crystal	symmetry	system	method	remark	result	experimental value
BiGa3S6	R3	-	r²SCAN	-	D_calc 4.01 g/cm^3; energy relative to competing phases 86 meV atom⁻¹; cohesive energy 3.48 eV atom⁻¹	-
Ta3Ge2 (tantalum germanide)	P4/mbm	-	r²SCAN	-	average volume per atom 16 Å^3/atom	-
SrCr2O4	Cmcm	-	r²SCAN+U	-	average volume per atom 11 Å^3/atom	SrCr2O4 (Pmmn): volume 12.51 Å³/atom (diffraction)
K9Rh2O9	C2/m	-	r²SCAN	-	average volume per atom 18 Å^3/atom	-
Co2BeB2 (cobalt beryllium boride)	P4/mbm	-	r²SCAN	-	D_calc 6.42 g/cm^3; cohesive energy 5.40 eV atom⁻¹; density of states at the Fermi level 0.30 per eV per atom	-
AlP3O9	I-42d	-	r²SCAN+rVV10	-	calculated min. direct gap 6.57 eV	-
PbNiO3 (lead nickel oxide)	R3c	-	HSE06	-	E_f -1.0 eV atom⁻¹	-
Ti5In3	P4/mmm	-	r²SCAN	-	rigidity modulus 58 GPa; modulus of elasticity 148 GPa	-
Ta5W3Mo4N4	P4mm	-	PBE	-	average volume per atom 14 Å^3/atom	-
intermetallic IrZnIn2	P6_3/mmc	-	r²SCAN	-	E_f -0.2 eV atom⁻¹	-
Rb4Ti3Si4O16	R3m	-	r²SCAN	-	E_f -2.9 eV atom⁻¹	-
CaCoF6 (calcium cobalt fluoride)	R-3	-	r²SCAN+U	the magnetic order is undecided	site magnetic moment (max.) 0.89 μB; saturation magnetization 0.11 T; energy gain of the FM state over the most stable alternative spin configuration 0.0 meV per magnetic atom	-
Cd3SeS2I4	Pm	-	HSE06	-	average volume per atom 43 Å^3/atom	-
LiTa3N4 (lithium tantalum nitride)	Pmma	-	r²SCAN	-	E_f -1.4 eV atom⁻¹	-
LiAuB2S5	C222_1	-	r²SCAN	-	D_calc 3.30 g/cm^3; energy relative to competing phases 32 meV atom⁻¹; cohesive energy 4.13 eV atom⁻¹	-
Y2ScH3Te3	P-6m2	-	r²SCAN+rVV10	-	rigidity modulus 56 GPa; modulus of elasticity 135 GPa	-
LiMgCl3 (lithium magnesium chloride)	R-3	-	DD-r²SCANH	-	difference between the lowest direct and fundamental band gaps (E_dir − Eg) in DD-r2SCANH 0.00 eV	-
Ca2RuO4 (calcium ruthenium oxide)	P2_1/c	-	r²SCAN	-	average volume per atom 13 Å^3/atom	Ca2RuO4 (Pbca): volume 12.69 Å³/atom (diffraction)
ScTi3B5O	Cmcm	no spin	r²SCAN	-	calculated band gap 0.0 eV	-
Li2SrGeTe4	I-42m	-	r²SCAN+rVV10	-	E_f -1.0 eV atom⁻¹	-
NaFeCoAs2	P21/m	-	PBE	-	E_f -0.3 eV atom⁻¹	-
LuAgTe2 (lutetium silver telluride)	P2_1/m	-	r²SCAN+rVV10	-	net magnetic moment μ 0.0 μ_B/atom	-
tetragonal perovskite CsAgF3	-	-	HSE06	-	calculated min. direct gap 2.17 eV; D_calc 5.25 g/cm^3; energy relative to competing phases -29 meV atom⁻¹	-
LaSeI	Pnma	-	PBE	-	average volume per atom 32 Å^3/atom	-